PBEsol gives a Ge atom occupying a Si lattice site in TiSi (titanium monosilicide) in Cmmm (12.5% Ge) a lattice constant a of 3.619 Å, a lattice constant b of 4.165 Å, a lattice constant c of 3.792 Å, a mean distance from the doped site to its 12 nearest neighbours of 2.754 Å and a change in volume per atom of 1.171 %.

PBE predicts that zinc blende gallium monoarsenide in F-43m has a lattice constant a of 5.748 Å, a density of 5.059 g/cm³, a mean distance to the nearest neighbour of 2.489 Å and a shortest distance between two atoms of 2.489 Å. Experimentally, it has a = 5.65 Å (300 K) and a density of 5.31 g/cm³ (zincblende, 300 K).

PBEsol gives HfZr2N3 in C2/m a lattice constant a of 5.553 Å, a lattice constant b of 9.622 Å, a lattice constant c of 5.557 Å and a β of the conventional cell of 109.4 °.

PBE gives CuLa3GeSe7 in P63 a lattice constant a of 10.81 Å and a lattice constant c of 6.210 Å. Measurements on CuLa3GeSe7 (P63) find a = 10.725, c = 6.133 Å (diffraction).